Comparing methods with experiment: band gap

### BaNi2P2 (I4/mmm)
| source | value | notes |
|---|---|---|
| DFT (r2SCAN) | 0.00 eV | calculated |
| DFT (LDA) | 0.00 eV | calculated |
| hybrid DFT (HSE06) | 0.00 eV | calculated |
| DFT (PBEsol) | 0.00 eV | calculated |
| DFT (PBE) | 0.00 eV | calculated |
| experiment | 0 eV | a metal, no gap |

### P (P-1)
| source | value | notes |
|---|---|---|
| HSE06+D3 | 3.21 eV | calculated |
| experiment | 1.9 eV | fibrous red phosphorus |

### CeFe2Ge2 (I4/mmm)
| source | value | notes |
|---|---|---|
| DFT (PBEsol) | 0.00 eV | calculated |
| SCAN+rVV10 | 0.00 eV | calculated |
| hybrid DFT (HSE06) | 0.00 eV | calculated |
| DFT (LDA) | 0.00 eV | calculated |
| DFT (r2SCAN) | 0.00 eV | calculated |
| experiment | 0 eV | ThCr2Si2 type, a metal, no gap |

### stannite Cu2ZnSiTe4 (I-42m)
| source | value | notes |
|---|---|---|
| DFT (PBEsol) | 0.20 eV | calculated |
| hybrid DFT (HSE06) | 1.04 eV | calculated |
| GW (G₀W₀@r²SCAN) | 0.96 eV | calculated |
| GW (G₀W₀@HSE06) | 1.11 eV | calculated |
| mBJ | 0.67 eV | calculated |
| experiment | 1.47 eV | stannite, 300 K, direct |